[HSE06] InBN2 (space group P-4m2), -1.5% equibiaxial strain in (110): theoretical electronic band gap = 2.1 eV
[GW (G0W0@HSE06)] CdSnZn2Te4 (space group I-4), -1.5% uniaxial strain along [001]: theoretical electronic band gap = 1.2 eV
[HSE06] Ti3RuCoCu (space group P4mm): theoretical electronic band gap = 0.0 eV
[DD-PBE0] ZrAuGa (space group F-43m), uniaxial strain ∥ [001]: +1.5%: theoretical electronic band gap = 0.7 eV
[r2SCAN] Al6AsPS4 (space group C2/m), at the lattice parameters of Sc6AsPS4: theoretical electronic band gap = 0.0 eV
[DSH+SOC] Sn2Ge2Se3Te (space group Pm): theoretical electronic band gap = 0.6 eV
[HISS+SOC] AgHg2GaS4 (space group I-42m), +2% biaxial strain in the (001) plane, other dimensions held: theoretical electronic band gap = 1.6 eV
[HISS] TaZr2Mn (space group Immm), on the lattice of TaNb2Mn: theoretical electronic band gap = 0.0 eV
[HSE06] Ag2InGaTe4 (space group I-4), at 2 GPa: theoretical electronic band gap = 1.2 eV [measured: AgGa0.5In0.5Te2 (alloy, I-42d): band gap = 1.12 eV (film, 295 K, optical absorption edge)]
[r2SCAN] Ta2Pb (space group I4/mmm), -1.2% equibiaxial strain in (110): theoretical electronic band gap = 0.0 eV
[r2SCAN] Ga5AlAs6 (space group P3m1): theoretical electronic band gap = 1.1 eV
[PBEsol+DMFT] KLaTi2O6 (space group C2/m), uniaxial strain ∥ [010]: -1%: theoretical electronic band gap = 4.9 eV